Computed values

GaAlAsBi (I212121), on the lattice of GaAlAsSb
functional: r2SCAN meta-GGA
bulk elastic modulus: 69 GPa

trigonal Cd4Hg2SeS5 (P3m1), (11-20) in-plane biaxial strain of +1.5%
functional: GGA-PBE
remark: doubtful: the gap is so narrow that the bands may be crossed or inverted
theoretical lowest direct band-gap energy E_dir: 0.088 eV

rhombohedral CoAg2Al2 (R-3m), collinear AFM, moments changing sign from one (11-20) plane to the next
functional: GGA-PBE
density: 7.162 g/cm³
average nearest-neighbor distance ⟨dNN⟩: 2.603 Å

orthorhombic V2W2CN3 (Pmm2), (001) in-plane biaxial strain of +1%
functional: PW91
volume per atom: 10 Å3/atom

LaPdSb2 (P4/nmm)
functional: GGA-PBEsol
density of states within about 0.2 eV of the Fermi energy: 0.674 states/eV per atom
Hill shear modulus: 31.78 GPa
E_VRH: 82.98 GPa
C11: 117.0 GPa
C12: 54.85 GPa
C13: 50.87 GPa

monoclinic TaTiV2O8 (Cm)
functional: PBEsol0
net magnetization: 0.2 μ_B/atom

antifluorite dimagnesium stannide, 2 GPa
functional: GGA-PBEsol
volume per atom: 25 Å3/atom
observed: Mg2Sn (Fm-3m) at ambient pressure: volume = 25.73 Å³/atom (diffraction)

WMo3S8 (Imm2), -2% biaxial strain in the (010) plane
functional: PBE+D3(BJ)
hole effective mass mh* harmonically averaged over directions: 0.793 m_e
E_strain: 13.42 meV per atom
mean biaxial stress (tension positive): -6.207 GPa